At the PW91 level, Ca2NH (space group P-3m1) shows a lowest optical phonon frequency at Γ (imaginary shown as negative) of 179.3 1/cm.
According to GGA-PBE, TaWMo2 (space group P2/m) has a lowest optical phonon frequency at Γ (imaginary shown as negative) of 142.1 1/cm.
At the GGA-PBE level, InGa2PAs2 (space group P3m1) (+2% uniaxial strain along [11-20]) shows a lowest optical phonon frequency at Γ (imaginary shown as negative) of 45.42 1/cm.
According to GGA-PBEsol, Mg3CdO4 (space group Pm-3m) (+2% biaxial strain in the (110) plane) has a lowest optical phonon frequency at Γ (imaginary shown as negative) of 128.6 1/cm, an average high-frequency dielectric constant of 4.025 and a static refractive index n(0) averaged over directions of 2.006.
According to RPBE, Mn2PtNi (space group P4/mmm) (remark: not the ground state; doubtful: it relaxed to a cell whose proportions differ from the given one's by over 8%) has a lowest optical phonon frequency at Γ (imaginary shown as negative) of 131.4 1/cm.
According to GGA-PBEsol, niccolite (NiAs) (at 5 GPa) has a lowest optical phonon frequency at Γ (imaginary shown as negative) of 137.1 1/cm.
Measurements on unstrained LiH (Fm-3m) find an electronic permittivity of 3.6 (table mostly at 300 K) and a refractive index of 1.9847 (at 589.2 nm, 298 K, prism refraction). According to GGA-PBEsol, rock-salt LiH (-1% biaxial strain in the (001) plane) has a lowest optical phonon frequency at Γ (imaginary shown as negative) of 592.6 1/cm, an average high-frequency dielectric constant of 4.734, a static refractive index n(0) averaged over directions of 2.176 and a birefringence Δn (ne − no) of 0.026.
At the MACE-MPA-0 (machine-learned potential) level, CoAg3 (space group Pmmm) shows a lowest optical phonon frequency at Γ (imaginary shown as negative) of 73.82 1/cm.
At the LDA level, In3GaSbP3 (space group R3m) (-1.5% biaxial strain in the (0001) plane, other dimensions held) shows a lowest optical phonon frequency at Γ (imaginary shown as negative) of 49.84 1/cm.
According to GGA-PBEsol, Zr2CN (space group P4/mmm) (+2.25% uniaxial strain along [100], other dimensions held) has a lowest optical phonon frequency at Γ (imaginary shown as negative) of 208.1 1/cm.
According to PET-OMat-S (machine-learned potential), TiZr2MoB8 (space group Pmmm) has a lowest optical phonon frequency at Γ (imaginary shown as negative) of 175.0 1/cm.
At the GFN1-xTB (tight binding) level, GaAlP2 (space group P-4m2) shows a lowest optical phonon frequency at Γ (imaginary shown as negative) of 105.9 1/cm.
According to MACE-MPA-0 (machine-learned potential), Zr3TaTi4Si8 (space group Pmm2) has a lowest optical phonon frequency at Γ (imaginary shown as negative) of -44.90 1/cm.
According to GFN1-xTB (tight binding), Ti3VC2N2 (space group R-3m) has a lowest optical phonon frequency at Γ (imaginary shown as negative) of 117.5 1/cm.
When unstrained Ta2O5 (phase not stated) is measured, the electronic permittivity is 4.8 and the refractive index is 2.27 (at 488 nm). At the GGA-PBEsol level, Ta2O5 (space group Cmmm) (+2% biaxial strain in the (100) plane, other dimensions held) shows a lowest optical phonon frequency at Γ (imaginary shown as negative) of -174.4 1/cm, an average high-frequency dielectric constant of 5.619 and a static refractive index n(0) averaged over directions of 2.370.
At the GGA-PBE level, Hf2AgCd (space group P4mm) (+3% biaxial strain in the (001) plane) (remark: doubtful: differences from other cells or methods may come from unequal k-meshes, smearings or other settings) shows a lowest optical phonon frequency at Γ (imaginary shown as negative) of 84.23 1/cm.
According to GGA-PBEsol, TiSi2GeO8 (space group P-1) has a lowest optical phonon frequency at Γ (imaginary shown as negative) of 94.97 1/cm, an average high-frequency dielectric constant of 4.795 and a static refractive index n(0) averaged over directions of 2.190.
At the vdW-DF-C09 level, IrO2 (space group P42/mnm) (+1.5% biaxial strain in the (001) plane, other dimensions held) shows a lowest optical phonon frequency at Γ (imaginary shown as negative) of 170.0 1/cm.
According to GGA-PBEsol, Ni3Sn (space group Fm-3m) has a lowest optical phonon frequency at Γ (imaginary shown as negative) of 165.5 1/cm.
At the PET-MAD-S 1.6 (machine-learned potential) level, Mg5S3Se2 (space group R3m) shows a lowest optical phonon frequency at Γ (imaginary shown as negative) of 40.27 1/cm.
According to rigid-ion Morse (force field), Ba4Zr3SnO12 (space group P4/mmm) (+2% biaxial strain in the (001) plane, other dimensions held) has a lowest optical phonon frequency at Γ (imaginary shown as negative) of 62.03 1/cm.
According to rev-vdW-DF2, AsTe (space group Fm-3m) (-1% biaxial strain in the (001) plane) has a lowest optical phonon frequency at Γ (imaginary shown as negative) of 136.6 1/cm.
At the LDA level, wurtzite CdSe (space group P63mc) (+2.25% shear strain between [11-20] and [1-100]) shows a lowest optical phonon frequency at Γ (imaginary shown as negative) of 32.90 1/cm.
At the GGA-PBEsol level, a two-dimensional structure of MoSe2 (+3% biaxial strain in its plane) shows a lowest optical phonon frequency at Γ (imaginary shown as negative) of 163.7 1/cm.